DFT results

HSE03+SOC predicts that Mg4Hg2STe5 [P3m1] has a V/N of 25.7 Å³/atom.

LDA gives PbSiP2 [I-42d] a V/N of 21.5 Å³/atom.

SCAN predicts that titanium monocarbide [P6_3/mmc] has a V/N of 10.7 Å³/atom. Experiment gives TiC (Fm-3m) a volume of 10.13 Å³/atom (diffraction).

r2SCAN predicts that CaHf2Pt3 [P4/mmm] has a V/N of 19.6 Å³/atom.

SevenNet-l3i5+D3(BJ) (machine-learned potential) predicts that AuAs3O6 [P2/m] (remark: doubtful: it relaxed to a cell whose proportions differ from the given one's by over 8%) has a V/N of 13.9 Å³/atom.

HSE06 gives L12 Pt3Sn [Pm-3m] a V/N of 16.2 Å³/atom. Experimentally, it has a volume of 16.00 Å³/atom (diffraction).

PBEsol gives CdIn2SnAs3P [Cm] (Cm order with 50% unlike pairs) a V/N of 27.4 Å³/atom.

PBEsol gives Sc4ZrFe5 [P4/mmm] a V/N of 14.8 Å³/atom.

r²SCAN+rVV10 gives Ni3CuSn3 [Cm] a V/N of 16.1 Å³/atom.

r2SCAN predicts that In4BAs3Sb2 [R3m] (ε_biax = +1% in the (11-20) plane) has a V/N of 28.1 Å³/atom.

r²SCAN+D4 predicts that CaGaAsO [P6_3mc] has a V/N of 18.6 Å³/atom.

PBEsol predicts that zirconium monosulfide [P4/nmm] has a V/N of 17.3 Å³/atom. Experiment gives ZrS (P4/nmm) a volume of 19.88 Å³/atom (diffraction).

PBEsol predicts that Mg2AlSi2 [Immm] (+0.8% uniaxial strain along [010]) has a V/N of 18.0 Å³/atom.

r2SCAN predicts that TaWB [P4/mbm] has a V/N of 12.9 Å³/atom.

SevenNet-0 (machine-learned potential) gives ZrP12 [Fm-3m] a V/N of 20.6 Å³/atom.

r2SCAN predicts that Ga3AlPSb3 [R3m] has a V/N of 26.8 Å³/atom.